crystal	space group	system	functional	calculated bandgap [eV]	measured
CrGeMnV	F-43m	under uniaxial strain of -3.6% in the [110] direction, other dimensions fixed	WC	0.00	-
V2Ni7	C2/m	-	r2SCAN	0.00	-
Ag3Co2Ir3	Amm2	-	HSE06	0.00	-
Ir5Ti	F-43m	cell parameters taken from TiCo5	HSE06	0.00	-
Ge2Si7Sn5	R3m	pressure: 3 GPa	revTPSS	0.00	-
C4H5N3O2	P1	-	r2SCAN	2.55	-
SrLa2Pd9	R-3m	-	PBEsol	0.00	-
delafossite CuGaO2	R-3m	-	HSE06	2.43	band gap = 2.55 eV (powder, optical absorption)
CrS2	C2/m	cell parameters taken from TiS2	HSE06	0.00	-
Sc2SeTe2	R3m	+2.4% (0001) biaxial strain	vdW-DF2	0.67	-
Hg2Zn6S7Se	P3m1	-	HSE06	1.82	-
CoGaGeSc2	C2/m	-4.5% [100] uniaxial strain	vdW-DF-cx	0.00	-
β-WB	Cmcm	-	HISS+SOC	0.00	band gap = 0 eV (a metal, no gap)
InY2Zn	P4/mmm	-	HSE06	0.00	-
SSb4SeTe4	-	ultrathin sheet, uniaxial strain of +1% parallel to the shortest primitive vector	revTPSS	0.81	-
Al4BGaP6	Cm	under uniaxial strain of +3% in the [010] direction, other dimensions fixed	HSE06	1.81	-
In2NbO8Ta	P2	-	LDA	3.42	-
Al2NbO8Ta	P-1	-	HSE06	4.88	-
Hg6S4SeTe	P3m1	cell parameters taken from Cd6S4SeTe	PBEsol	0.00	-
C4Cl4S3	P-1	pressure: 4.5 GPa	CAM-B3LYP	5.67	-
W2MoSe4Te2	P3m1	-	PBE0	1.89	-
BeP2	P21/c	+0.5% biaxial strain in the (010) plane	HSE06	1.79	-
ordered Sr0.5Ca0.5O	R-3m	+2% (0001) biaxial strain	HSE06	4.89	-
CIn2Mo2	P63/mmc	-	LDA	0.00	-
NaLuTe2	P63/mmc	-	r2SCAN	1.55	-
O19Ta7Y	P-6c2	+1% (0001) biaxial strain	r2SCAN	3.76	-
CuGe2La2Ni	P-6m2	+2% (0001) biaxial strain	PBEsol	0.00	-
AgAu3Cu3	I4mm	-	AM05	0.00	-
AgCaCoSi2	I-4m2	cell parameters taken from CaCoCuSi2	WC	0.00	-
ordered Ba0.25Sr0.75O	Pm-3m	-	DD-r²SCANH+SOC	5.02	-
BAs	P42/mnm	on the lattice of BP	HSE06	0.74	unstrained BAs (zincblende, F-43m): band gap = 1.82 eV
Pt2ZnGe2	P-3m1	at 8 GPa	PBEsol	0.00	-